KUSi2O7 (P4/mbm): theory against experiment

Volume. Calculations give 15.93 Å³/atom with r2SCAN+U. Measurements give 15.69 Å³/atom (293 K, diffraction).